When Sn2Ge2SeTe3 (Pm) (-0.75% uniaxial strain along [100]) is calculated with HSE06@PBE, the calculated min. direct gap is 0.712 eV.
We ran SevenNet-0 (machine-learned potential) on ordered Hf₀.₅Zr₀.₅GeO₄ (No. 82) and found that its mean atomic volume is 10.7 Å3/atom.
We ran DFT (PBEsol) on LaVO2S (P4/mmm) (at 4 GPa) and found that its relative change in volume ΔV/V0 is -3.200 %.
When ordered W₀.₇₅Mo₀.₂₅S₁.₂₅Se₀.₇₅ (No. 6) (P = 2 GPa) is calculated with PBE0@PBE, the calculated min. direct gap is 2.376 eV.
We ran rev-vdW-DF2 on WMoS2Se2 (P3m1) and found that its mean atomic volume is 19.2 Å3/atom.
We ran DFT (PBE) on a sheet of HfNI and found that its average in-plane Young's modulus of the sheet is 145.4 N/m.
When YSc₃InN₅ (No. 8) (biaxially strained by -0.5% in the (010) plane) is calculated with DFT (PBEsol), the calculated energy gap is 0.65 eV.
As measured, Rb2SnCl6 (Fm-3m) has a = 10.02 Å (single crystal, 105 K, single-crystal X-ray diffraction). We ran DFT (PBEsol) on vacancy-ordered double perovskite Rb₂SnCl₆ and found that its mass density is 3.269 g/cm3, its average nearest-neighbor distance is 2.691 Å, its length of lattice vector a is 10.07 Å and its mean Rb-site bond distance (CN = 12) is 3.561 Å.
When ordered Cd₀.₅Zn₀.₅SnO₂ (No. 44) (P = 1.5 GPa) is calculated with rev-vdW-DF2 (remark: doubtful), the harmonic mean of the directional hole effective masses is 0.613 mₑ.
We ran MACE-MPA-0 (machine-learned potential) on ordered In₀.₂₅Ga₀.₂₅Al₀.₅As₀.₂₅Sb₀.₇₅ (No. 6) (-2% axial strain in the [010] direction) and found that its strain energy is 2.245 meV per atom and its uniaxial stress (tension positive) is -1.211 GPa.
When MgZn3O4 (P3m1) (-3% uniaxial strain along [0001]) is calculated with DFT (PBEsol) (remark: doubtful), the total (electronic + ionic) dielectric constant is 8.8.
When In₃PAs₂ (No. 21) is calculated with HSE06 hybrid DFT (remark: doubtful: it includes the strain energy of another functional's geometry), the configurational energy (C2221 ordering taken as zero) is 1.162 meV per atom.
When HfCo₂PdSi₄ (No. 6) (biaxially strained by -2.25% in the (010) plane) is calculated with DFT (PBE), the d_max from Si to its first coordination shell is 3.097 Å and the lattice strain perpendicular to the (010) planes is 3.533 %.
When a sheet of GaSe is calculated with PBE+D3(BJ), the harmonic mean of the directional hole effective masses is 3.297 mₑ and the average in-plane Young's modulus of the sheet is 69.93 N/m.
We ran DFT (PBEsol) on BaGe (Cmcm) (-2% uniaxial strain along [001]) (remark: doubtful) and found that its ⟨vF⟩ is 3.018 10⁵ m/s.
We ran AM05 on NbSiC₂ (No. 160) and found that its E_form is 0.15 eV atom⁻¹.
When ordered Ru₂Sb₀.₅P₀.₅ (No. 99) is calculated with rev-vdW-DF2, the density of electronic states g(E) within roughly 0.2 eV on either side of the Fermi level is 0.939 states/eV per atom.
Experiment gives CuO (monoclinic tenorite, C2/c) a highest zone-centre phonon of 633.5 cm⁻¹ (powder, in situ Raman). We ran DFT-LDA on CuO (No. 131) (remark: without LO-TO splitting) and found that its maximum zone-center phonon frequency (no LO-TO splitting) is 566 cm⁻¹.
When SnGeSi4N8 (Pm) (+2.4% biaxial strain in the (001) plane) is calculated with DFT (PBE), the length of lattice vector a is 8.075 Å, the b is 3.109 Å, the c is 7.903 Å, the mass density is 4.030 g/cm3, the average nearest-neighbor distance is 1.780 Å and the shortest Sn nearest-neighbour distance is 1.961 Å.
We ran DFT-LDA on CaCdSn (No. 189) and found that its calculated energy gap is 0.00 eV.
We ran PET-OMAD-S (machine-learned potential) on Mg2SnSiN4 (I-4) and found that its modulus of rigidity (Hill average) is 70.70 GPa, its isotropic Young's modulus in the Voigt–Reuss–Hill (VRH) scheme is 182.9 GPa, its elastic stiffness c11 is 220.6 GPa, its elastic stiffness c12 is 101.8 GPa, its elastic stiffness c13 is 127.1 GPa and its elastic stiffness c33 is 175.6 GPa.
In the lab, unstrained Lu8Te (P-62m) shows a volume of 28.74 Å³/atom (diffraction). When Lu₈Te (No. 189) (-1% axial strain in the [112̄0] direction) is calculated with r2SCAN meta-GGA, the mean atomic volume is 28.3 Å3/atom.
Experimentally, Ca3VN3 (Cmcm) has a volume of 16.04 Å³/atom (diffraction). When Ca3VN3 (Cmcm) is calculated with WC, the mean atomic volume is 15.5 Å3/atom.
When CuAlSSe (No. 9) is calculated with SCAN, the calculated energy gap is 1.84 eV.